DFT results

| Crystal | Space group | System | Method | Computed band-gap energy [eV] | experiment |
|---|---|---|---|---|---|
| trigonal MgZn2O3 | P3m1 | +1.5% biaxial strain in the (0001) plane | mBJ | 3.03 | MgZn2O3 (alloy, P63mc): band gap 3.99 eV (film, optical transmission) |
| rhombohedral In4GaP3Sb2 | R3m | at 4 GPa | HSE | 0.00 | - |
| orthorhombic Cs2AuCl | Cmcm | +2.4% biaxial strain in the (001) plane | r²SCAN | 0.85 | - |
| trigonal Hf3WSe5Te3 | P3m1 | - | HISS+SOC | 0.00 | - |
| Rb3Al2GaBi3H3 | R3 | +1% uniaxial strain along [1-100] | DSH | 1.01 | - |
| LiYRhP | F-43m | - | HSE | 1.02 | - |
| triclinic Sr2Al2Si2PN5 | P1 | - | TPSS | 2.79 | - |
| monoclinic Na2In3Br5 | C2/m | - | GAM | 2.24 | - |